Simulation summary

[WC] In2SrBa (R3m): density of states within about 0.2 eV of the Fermi level = 0.439 states/eV per atom, mean Fermi velocity = 2.460 10⁵ m/s, shear modulus (Hill average) = 11.86 GPa, Young's modulus (Hill average) = 30.24 GPa, elastic constant C11 = 41.90 GPa, elastic constant C12 = 23.52 GPa
[GGA-PBEsol] Ag2Fe (Pnma): density of states within about 0.4 eV of the Fermi level = 0.587 states/eV per atom, spin polarisation near the Fermi level = -47.49 %, largest spin moment on one atom = 2.659 μB
[r²SCAN] copper (Fm-3m): bulk modulus = 163 GPa; vs measured: bulk modulus = 140 GPa (293 K, soft)
[rSCAN] ZrCdN2 (P3m1), cell parameters taken from ZnZrN2: calculated band gap = 2.3 eV
[mBEEF] GaCd2LiS4 (I-4), (001) in-plane biaxial strain of +4.5%: hole mass (harmonic mean over directions) = 0.601 m_e
[PET-OMAD-S (machine-learned potential)] VNb2Mo4 (R3m) (remark: without LO-TO splitting): highest zone-center phonon frequency = 257 cm-1
[rev-vdW-DF2] TiCo (Pm-3m), +2% biaxial strain in the (110) plane, other dimensions held: net magnetic moment = 0.4 μB/atom
[SevenNet-0 (machine-learned potential)] Sn2Ge3C (Cm) (remark: doubtful: it relaxed to a cell whose proportions differ from the given one's by over 8%; without LO-TO splitting): highest zone-center phonon frequency = 537 cm-1
[r²SCAN] HfTi3O8 (Cm), -1% biaxial strain in the (100) plane: lattice constant a = 10.66 Å, lattice constant b = 3.807 Å, lattice constant c = 7.579 Å, density = 5.194 g/cm³, mean distance to the nearest neighbour = 1.933 Å, shortest distance from Hf to its first shell of neighbours = 1.982 Å
[HSEsol] L10 IrTi, -1.6% [110] uniaxial strain: density of states within about 0.2 eV of the Fermi level = 0.582 states/eV per atom, mean Fermi velocity = 5.931 10⁵ m/s, energy relative to the unstrained cell = 2.486 meV/atom, uniaxial stress, positive in tension = -3.062 GPa
[MACE-MPA-0 (machine-learned potential)] AlZnMg2 (P21/m), ordered P21/m structure with 0% unlike-atom pairs: energy relative to the Amm2 order = 7.894 meV/atom
[HSE] silver tetracyanoborate (P-43m), +1.6% [001] uniaxial strain: calculated band gap = 6.1 eV
[TASK] BeCd5S3Te3 (Cm), (001) in-plane biaxial strain of -2.4%: calculated band gap = 2.0 eV
[GGA-PBEsol] OsLiCsO4 (I-4) (remark: doubtful): mean electronic relative permittivity = 3.097, long-wavelength refractive index (mean over directions) = 1.760
[GGA-PBEsol] CsCl-type iron rhodium: volume = 13 Å³/atom; vs measured: volume = 13.41 Å³/atom (diffraction)
[r2SCAN+rVV10] ReNb2Se4Te2 (P3m1): density = 7.271 g/cm³, mean distance to the nearest neighbour = 2.633 Å, lattice constant a = 3.516 Å, lattice constant c = 20.12 Å, mean distance from the Re site to its 6 nearest neighbours = 2.678 Å